Computed values

## Cs4Au2O (No. 139)
hybrid DFT (HSE06) results
calculated least direct gap: 1.34 eV

## Y2GeI2 (No. 166)
r2SCAN+D4 results
density: 5.08 g/cm³
energy above competing phases: -58 meV/atom

## MgTiNi2Sb2 (No. 160)
DFT (r2SCAN) results
net magnetic moment: 0.00 μB per atom

## Dy5S7 (No. 12)
DFT (r2SCAN) results
formation energy: -2.40 eV per atom

## Ca2Fe3O7 (No. 12)
r2SCAN+U results
largest atomic moment: 3.84 μB
magnetisation: 0.00 T
size of the spin polarisation at Fermi level: 0.0 %
lead of parallel spins over the best other order: -27 meV per magnetic atom

## filled skutterudite CeOs4P12
r2SCAN+rVV10 results
density: 8.03 g/cm³
energy above competing phases: -30 meV/atom
cohesive energy: 5.50 eV/atom

## Ba2Fe2O5 (dibarium ferrite) (No. 139)
r2SCAN+rVV10 results
density: 5.94 g/cm³
cohesive energy: 5.41 eV/atom

## BeVN2 (No. 186)
DFT (r2SCAN) results
formation energy: -1.07 eV per atom

## Ba2Mn2CuAlP4 (No. 49)
DFT (r2SCAN) results
formation energy: -0.97 eV per atom

## Ti3NbAl2 (No. 164)
DFT-PBE results
bulk modulus: 124 GPa

## LiFeO2 (lithium iron(III) oxide) (No. 122)
PBE+U results
formation energy: -1.93 eV per atom
experiment: LiFeO2 (alloy, Fm-3m): formation enthalpy -750.7 kJ/mol (solution calorimetry)

## Na2CdS2 (No. 14)
r2SCAN+rVV10 results
volume: 23.0 Å³ per atom

## RbMnBi (No. 129)
r2SCAN+rVV10 results
volume: 32.9 Å³ per atom

## PtIBr (Pc)
hybrid DFT (HSE06) results
calculated band gap: 1.61 eV

## AgAl5S8 (No. 166)
DFT (r2SCAN) results
net magnetic moment: 0.00 μB per atom

## Cr4NiSb5 (No. 5)
DFT (r2SCAN) results
density: 7.11 g/cm³
energy above competing phases: 84 meV/atom
cohesive energy: 3.22 eV/atom
states at Fermi level: 0.44 per eV per atom

## K2Ag2SnS4 (No. 70)
r2SCAN+rVV10 results
net magnetic moment: 0.00 μB per atom

## Na3HfF7 (No. 42)
hybrid DFT (HSE06) results
calculated least direct gap: 8.56 eV
density: 4.12 g/cm³
energy above competing phases: 15 meV/atom

## Rb2Hg2PdBr8 (C2/m)
DFT-PBE results
volume: 36.5 Å³ per atom
experiment: volume 31.24 Å³/atom (diffraction)

## SbCl3 (Pnma)
r2SCAN+D4 results
calculated least direct gap: 4.02 eV

## CrSiTe3 (chromium silicon telluride) (No. 148)
r2SCAN+rVV10 results
density: 5.51 g/cm³
energy above competing phases: -62 meV/atom
cohesive energy: 3.54 eV/atom
experiment: density 5.621 g/cm³ (hexagonal, calculated from X-ray cell)

## Sc6ZnAlO2 (No. 225)
DFT (r2SCAN) results
shear modulus: 81 GPa
Young's modulus: 195 GPa

## YCrFeSi2 (I-4m2)
DFT (r2SCAN) results
formation energy: -0.54 eV per atom

## CaSm3C (No. 160)
DFT (r2SCAN) results
density: 5.52 g/cm³
energy above competing phases: 41 meV/atom
states at Fermi level: 0.42 per eV per atom